Simulation summary

tetragonal InGaAlBN4 (I-4)
functional: GGA-PBEsol
highest Γ-point phonon frequency of the simulation cell: 753.0 cm⁻¹

cubic CaZnAl4 (F-43m)
functional: HSE
calculated bandgap: 0.00 eV

rhombohedral ordered Ga0.375Al0.625As (R3m)
functional: HLE16
calculated lowest direct bandgap: 1.372 eV

tetragonal ordered In0.5Ga0.5Sb (P4/nmm)
functional: HSE
E_form: 0.02 eV per atom

Mo3In (P4/mmm), on the lattice of Ta3In
functional: SCAN
density of states within about 0.2 eV of the Fermi energy: 0.639 states/eV per atom
⟨vF⟩: 3.558 10⁵ m/s

spinel Ni2GeO4
functional: MS-B86bl
maximum local spin moment: 1.655 Bohr magnetons
expt.: ordered moment = 2.2 μB (spinel, for Ni, neutron diffraction)

cubic IrPd3 (Pm-3m)
functional: HSE
density of states within about 0.2 eV of the Fermi energy: 0.840 states/eV per atom
⟨vF⟩: 4.873 10⁵ m/s

KSr2Ca3 (P4/mmm)
functional: PET-MAD-S 1.6 (machine-learned potential)
E_form: 0.07 eV per atom

rhombohedral ordered ZnSe0.5Te0.5 (R3m)
functional: PET-MAD-S 1.6 (machine-learned potential)
volume per atom: 25.6 Å^3/atom

monoclinic SrBiF5 (C2/c)
functional: r²SCAN
volume per atom: 14.4 Å^3/atom

cubic CaAu2In (Fm-3m)
functional: r2SCAN-L
density of states within about 0.2 eV of the Fermi energy: 0.383 states/eV per atom
⟨vF⟩: 9.358 10⁵ m/s

rhombohedral YScP2 (R-3m)
functional: rSCAN
remark: doubtful: it includes the strain energy of another functional's geometry
E_form: -1.78 eV per atom

Heusler TaCo2Al, -2.25% uniaxial deformation along [110], cell otherwise fixed
functional: mBEEF
magnetization M: 0.50 Bohr magnetons per atom
expt.: unstrained TaCo2Al (Fm-3m): saturation moment per atom = 0.375 μB

trigonal LaAuAs (P3m1)
functional: MS-B86bl
E_form: -1.09 eV per atom

CsNaPdH2 (I4mm), +1.5% biaxial strain in the (001) plane
functional: r²SCAN
calculated lowest direct bandgap: 1.196 eV

IrRu2 (Immm)
functional: r²SCAN
λe-ph: 0.636
average distance an electron travels between collisions at 300 K: 5.696 nm